Q: What does vdW-DF-cx give for Y2O3 [No. 11]?
A: The computed direct gap Eg,dir is 2.722 eV.
As measured, Y2O3 (Ia-3) has a band gap of 5.6 eV (approximate value).

Q: What does HSEsol give for Ca2HfRuO6 [No. 12]?
A: The maximum local spin moment is 1.218 μB.

Q: What does PET-OMat-S (machine-learned potential) give for MnS [P63/mmc] (at 7.5 GPa)?
A: The volume is 13.5 A^3/atom.
As measured, MnS (F-43m) at ambient pressure has a volume of 21.95 Å³/atom (diffraction).

Q: What does r2SCAN give for SnCSi2O8 [No. 156]?
A: The computed direct gap Eg,dir is 3.380 eV.

Q: What does r2SCAN give for Hf5NbN6 [No. 164]?
A: The volume is 11.4 A^3/atom.

Q: What does HSE06@PBE give for GaPN2O [Cm] (+1.5% biaxial strain in the (001) plane)?
A: The computed direct gap Eg,dir is 5.081 eV.

Q: What does PBE+D3(BJ) give for InS [No. 187] (biaxially strained by +3% in the (0001) plane, cell otherwise fixed)?
A: The computed direct gap Eg,dir is 0.336 eV.
Experiment gives unstrained InS (orthorhombic, Pnnm) a smallest direct gap of 2.58 eV (single crystal, 10 K, optical absorption).

Task: estimate the PBEsol result for Ge4Si [Imma] (+1.5% biaxial strain in the (001) plane) (remark: doubtful: the gap is so narrow that the bands may be crossed or inverted).
Answer: computed band gap 0.03 eV
Measurements on unstrained Ge0.8Si0.2 (diamond, random alloy, Fd-3m) find a band gap of 0.85 eV (300 K).

Task: estimate the PW91 result for Na2FeO3 [No. 36] (biaxial ε∥ = +0.5%, (001) plane).
Answer: maximum local spin moment 2.654 μB

Q: What does rev-vdW-DF2 give for WAsBr [No. 187]?
A: The ΔHf is 0.15 eV/atom.

Task: estimate the PBEsol result for In2GaAlS6 [No. 8].
Answer: average first-shell bond length around the S site 2.441 Å

Q: What does PBE+D3(BJ) give for LaGaTe3 [P3m1]?
A: The density is 5.697 g/cm³, the average nearest-neighbor distance ⟨dNN⟩ is 2.841 Å, the a-axis lattice constant is 4.410 Å, the unit-cell edge length c is 10.23 Å and the mean Ga-site bond distance (CN = 4) is 2.726 Å.
Experimentally, LaGaTe3 (hexagonal) has a density of 6.41 g/cm³ (X-ray density).

Task: estimate the LDA result for ZrF4 [No. 13] (remark: doubtful: it includes the strain energy of another functional's geometry).
Answer: ΔHf -3.92 eV/atom
In experiments on ZrF4 (β, monoclinic, C2/c), the formation enthalpy is -3.962 eV/atom (single crystal, 298.15 K).

Task: estimate the PBEsol result for Ba2NbTiO6 [No. 123] (biaxial ε∥ = -1%, (110) plane).
Answer: D(E) averaged from about 0.2 eV below to about 0.2 eV above EF 0.197 states/eV per atom, total energy per atom referenced to zero strain 3.129 meV per atom and average in-plane stress (tensile positive) -3.670 GPa

Q: What does PBEsol give for ReMoO6 [No. 99] (under uniaxial strain of +2% in the [100] direction)?
A: The unit-cell edge length c is 3.792 Å, the density is 5.782 g/cm³, the average nearest-neighbor distance ⟨dNN⟩ is 1.849 Å, the min. O–1NN distance is 1.805 Å, the longest O–neighbour distance in the first coordination sphere is 1.988 Å and the mean lateral strain ε_lat is -0.712 %.

Task: estimate the HSE06 result for WSTe [P63mc] (P3m1 order with 40% unlike pairs).
Answer: computed band gap 0.93 eV